DFT results

GGA-PBE gives TaNbCN (P3m1) a lattice constant a of 3.035 Å and a lattice constant c of 5.499 Å.
HSE03 gives a nanosheet of Br2 Cr2 I1 Sb1 (Pmm2) (2-layer) a computed band gap of 0.0 eV.
In experiments on bulk WO3 (P21/c), the smallest direct gap is 3.5 eV (direct optical gap, photoelectrochemical). HSEsol gives the hexagonal WO₃(112̄0) surface (P6/mmm) (12.3 Å thick layer) a computed smallest direct gap of 1.832 eV.
MACE-MPA-0 (machine-learned potential) predicts that Ba2 Hf1 Nb1 O12 Sr2 Ti2 (P4̄m2) has a volume of 14 Å³/atom.
GGA-PBEsol gives a (010) film of TiSi (about 12 Å thick) a computed band gap of 0.0 eV.
PET-OMAD-S (machine-learned potential) predicts that Ga4 N1 P3 (P3m1) has a formation energy of -0.3 eV/atom.
GGA-PBE gives a neutral As-site vacancy (V_As) in As1 Mg2 Rb1 Se1 (I4̄m2) (biaxial ε∥ = -1%, (001) plane in the ordered lattice's basis, cell size 25 atoms) a computed widest gap near the Fermi level of 0.654 eV and a computed gap between filled and empty levels of 0.000 eV.
GGA-PBEsol gives LuSiGeNbO8 (I-4m2) a computed band gap of 2.8 eV.
In experiments on bulk Ag (Fm-3m), the band gap is 0 eV (a metal, no gap). SCC-DFTB (tight binding) predicts that the 2H-Ag(0001) surface (9.7 Å thick layer) has a computed band gap of 0.0 eV.
GGA-PBE gives ordered Ga₀.₅Al₀.₅Sb₀.₇₅As₀.₂₅ (Fmm2) a density of 4.633 g/cm³, a mean distance to the nearest neighbour of 2.580 Å, a lattice constant a of 8.632 Å, a lattice constant b of 8.638 Å, a lattice constant c of 12.18 Å and a mean distance from Sb to its 4 nearest neighbours of 2.685 Å.
In the lab, SrTe (Fm-3m) shows an electron affinity of 2.4 eV (temperature dependence of conductivity and thermionic emission). vdW-DF gives the NaCl-type SrTe(110) surface (11.7 Å thick layer) an electron affinity of 2.2 eV.
SevenNet-0+D3(BJ) (machine-learned potential) gives the Te-I(0001) surface (21.8 Å thick layer) (remark: doubtful) a surface energy of 0.4 J/m2.
DFT-LDA predicts that a neutral F interstitial defect (Fᵢ) in Li16 N8 Nb2 O1 (R3̄) (periodic cell with 27 atoms) has a net spin moment of the cell of 1 μB and a largest spin moment on one atom of 0.128 μB.
PET-OMat-S (machine-learned potential) predicts that the ordered Ga₀.₂Al₀.₈As(010) surface (Cm) (4.0 Å thick layer) has a surface energy of 0.6 J/m2.
GGA-PBE predicts that the ordered Cd₀.₄Zn₀.₆S₀.₈Se₀.₂(112̄0) surface (R3m) (6.0 Å thick layer) has a mean distance to the nearest neighbour of 2.377 Å, a distance between the film's outermost nuclei of 4.550 Å and a shortest distance between two atoms of 2.264 Å.
PBE+D3(BJ) predicts that a N atom occupying a S lattice site (N_S) in cinnabar (HgS) (site fraction 1/12) has a net spin moment of the cell of 1 μB and a largest spin moment on one atom of 0.576 μB.
PBE+D3(BJ) predicts that Zn substituting for In in InGa3Te4 (P3m1) (1 in 4) has a lattice constant a of 4.127 Å, a lattice constant c of 16.57 Å, a mean distance from the doped site to its 4 nearest neighbours of 2.584 Å and a change in volume per atom of -1.828 %.
rev-vdW-DF2 predicts that a nanosheet of rhombohedral CrBr₃ (1 ML) has an electron affinity of 4.8 eV.
SevenNet-0+D3(BJ) (machine-learned potential) predicts that N4 O1 S1 Si2 Ti2 (Cm) has a shear modulus (Hill average) of 57.22 GPa, a Young's modulus (Hill average) of 143.2 GPa and a highest zone-centre vibration of the computed cell of 986.9 cm⁻¹.
Measurements on BiFeO3 (R3c) find an ordered moment of 3.8 μB (for Fe, approximate). r²SCAN predicts that rhombohedral BiFeO₃ has a largest spin moment on one atom of 3.956 μB.
DFT-LDA predicts that Li2MgAg4Cd (R-3m) has a density of states within about 0.4 eV of the Fermi level of 0.321 states/eV per atom.
r²SCAN gives ordered Ba₀.₅Sr₀.₅TaO₃ (P4/mmm) a density of states within about 0.4 eV of the Fermi level of 0.242 states/eV per atom.
r²SCAN gives the Mn1 Sn2(101) surface (I4/mcm) (6.2 Å thick layer) (remark: doubtful: it includes the strain energy of another functional's geometry) a surface energy of 0.6 J/m2.
rev-vdW-DF2 gives Sb substituting for Sn (site 1 of 3) in CuSn3O4 (P4mm) (1 in 12) a lattice constant a of 3.863 Å, a lattice constant c of 9.023 Å, a mean distance from the doped site to its 4 nearest neighbours of 2.117 Å and a change in volume per atom of 1.085 %.
r²SCAN gives a nanosheet of ordered In₀.₅Ga₀.₅S (remark: doubtful) an electron affinity of 4.4 eV.
GGA-PBEsol gives ordered W₀.₆Mo₀.₄ (Fmmm) a density of states within about 0.2 eV of the Fermi level of 0.539 states/eV per atom.
rev-vdW-DF2 gives MoSeTe (P-6m2) a lattice constant a of 3.416 Å and a lattice constant c of 13.53 Å.
PBE+D3(BJ) predicts that InAlSSe (Pm) has a mean distance from Al to its 4 nearest neighbours of 2.477 Å.
r²SCAN predicts that the ferroelectric NaNO₂(110) surface (14.8 Å thick layer) has an electron affinity of 3.2 eV.
GGA-PBEsol predicts that the (110) surface of Lu2Si2O7 (C2/m) (10.6 Å film) has an ionization potential of 6.6 eV.
GGA-PBEsol predicts that the Mg2 O3 Zn1(010) surface (Immm) (4.2 Å thick layer) has an electron affinity of 2.7 eV.
DFT-LDA predicts that a neutral N-site vacancy (v_N) (site 5 of 8) in Al3 N8 V3 (Pm) (28-atom simulation cell, with respect to the elemental phases) (remark: doubtful: it includes the strain energy of another functional's geometry) has a formation energy of 3.2 eV.